| formula | space group | functional | result | lab value |
|---|---|---|---|---|
| cubic Ta3Al2C | P4132 | r²SCAN | shear modulus 134 GPa; Young's modulus 334 GPa; Poisson ratio 0.25; density 11.5 g/cm³; hydrostatic bulk modulus 219 GPa; universal anisotropy index 0.07 | - |
| triclinic Ag2PSe5 | P1 | r2SCAN+rVV10 | elastic constant (C45) -0.7 GPa; elastic constant (C46) -1.1 GPa; elastic constant (C56) -1.5 GPa | - |
| triclinic C6H20FeN14O8 | P-1 | r2SCAN+rVV10 | electrons per atom (filled shells, Fe 3d) 6.1; band centre from the valence band top (filled shells, Fe 3d) -3.09 eV; electrons per atom (filled shells, C 2p) 1.9; band centre from the valence band top (filled shells, C 2p) -7.24 eV; electrons per atom (filled shells, O 2p) 5.0; band centre from the valence band top (filled shells, O 2p) -6.52 eV | - |
| orthorhombic TaI2Br3 | Pmmn | r2SCAN+rVV10 | quadrupole coupling size (I) 635 MHz; highest NQR line (I) 177 MHz | - |
| Mn2ZrAl | Fm-3m | r²SCAN | colour CIELAB (L*) 74; colour CIELAB (a*) 8; colour CIELAB (b*) 8; colour CIELAB (C*) 11 | - |
| monoclinic MgPtSn2 | P21/m | r²SCAN | volume 21.4 Å³ per atom | - |
| rhombohedral Y(HCO2)3 | R3m | r²SCAN | computed band gap 4.56 eV | - |
| orthorhombic Ta5WAs2 | Immm | r²SCAN | field gradient Vzz (W) -5.45 ×10²¹ V/m²; field gradient's asymmetry (W) 0.12; field gradient Vzz (As) -1.84 ×10²¹ V/m²; field gradient's asymmetry (As) 0.25; quadrupole coupling size (As) 13.8 MHz; highest NQR line (As) 6.98 MHz | - |
| tetragonal SrGa2Se4 | I422 | r2SCAN+rVV10 | bulk over shear modulus 1.58; longitudinal sound speed 3.71 km/s; transverse sound speed 2.17 km/s; mean sound speed 2.41 km/s; Debye temperature 240 K; minimum lattice thermal conductivity 0.50 W/(m K) | - |
| monoclinic Rb3Cu8S6 | C2/m | r²SCAN | elastic constant (C11) 70.7 GPa; elastic constant (C12) 28.0 GPa; elastic constant (C13) 29.1 GPa; elastic constant (C22) 94.7 GPa; elastic constant (C23) 26.3 GPa; elastic constant (C33) 78.9 GPa | - |
| orthorhombic Cs2RbOCl | Cmcm | r2SCAN+rVV10 | energy above hull 25 meV/atom; cohesive energy 2.93 eV/atom; density 4.12 g/cm³ | - |
| tetragonal Ca2Cu3Zn4Al | P-4m2 | r²SCAN | resistivity times mean free path along worst axis 17.1 ×10⁻¹⁶ Ω m² | - |
| tetragonal Mg8Mn | I4/mmm | r²SCAN | mean Bader basin volume (Mg) 17.1 Å³; mean Bader basin volume (Mn) 58.2 Å³ | - |
| Li3Tl3MgCl8 | R-3m | r2SCAN+SOC | valence spin splitting 0.00 meV; valence spin splitting coefficient α 0.00 eV Å; conduction spin splitting 0.00 meV; conduction spin splitting coefficient α 0.00 eV Å | - |
| Zr2Cu2Al3 | Cmcm | r²SCAN | absorption of a small sphere in water (400 to 700 nm) 16 μm²/μm³; absorption of a small sphere in water (700 to 1350 nm) 4.7 μm²/μm³ | - |
| rhombohedral SrAu4In2Al | R-3m | r²SCAN | unscreened plasma energy of free electrons 5.59 eV; least unscreened plasma energy over polarisations 2.67 eV; lowest plasmon 10.94 eV; plasmonic quality −ε1/ε2 at 633 nm 0.48; sunlight absorbed by an opaque piece 29 %; daylight through a 10 nm film 18 % | - |
| orthorhombic Mo3AlB4 | Pmmm | r²SCAN | absorption of a small sphere in water (400 to 700 nm) 11 μm²/μm³; absorption of a small sphere in water (700 to 1350 nm) 4.6 μm²/μm³ | - |
| hexagonal Ba6Sn2Ge | P-62m | r²SCAN | absorption of a small sphere in water (400 to 700 nm) 17 μm²/μm³; absorption of a small sphere in water (700 to 1350 nm) 3.8 μm²/μm³ | - |
| rhombohedral NaCa3RuO6 | R-3c | r²SCAN | electron mass (in the ab plane) 8.9 m_e; electron mass (along c) 10 m_e | - |
| orthorhombic VRhPt2 | Amm2 | r²SCAN | nearest neighbours (Rh–Pt) 2.69 Å; nearest neighbours (V–Pt) 2.69 Å; nearest neighbours (V–Rh) 2.69 Å | - |
| Y3C5 | P4/mmm | r²SCAN | absorption of a small sphere in water (400 to 700 nm) 28 μm²/μm³; absorption of a small sphere in water (700 to 1350 nm) 8.0 μm²/μm³ | - |
| Cs3NaU3Se8 | R-3m | r2SCAN+rVV10 | energy above hull 17 meV/atom; cohesive energy 4.44 eV/atom; density 5.70 g/cm³; formation energy with spin-orbit coupling -1.564 eV/atom | - |
| triclinic C12H22O4Pb | P-1 | r2SCAN+rVV10 | volume 8.5 Å³ per atom | - |
| smithsonite (ZnCO3) | R-3c | r²SCAN | hydrostatic bulk modulus 130 GPa | bulk modulus = 124 GPa (compression equation of state) |